* Ta2NbN3 [P-62c]: PET-MAD-S 1.6 (machine-learned potential) V/N 11.5 Å^3/atom
* AuCuSn2 [P-3m1]: WC V/N 20.7 Å^3/atom
* rh-In2O3: RPBE V/N 13.9 Å^3/atom [observed: volume = 12.61 Å³/atom (diffraction)]
* Tl4BrCl3 [Pm-3m]: PW91 V/N 34.6 Å^3/atom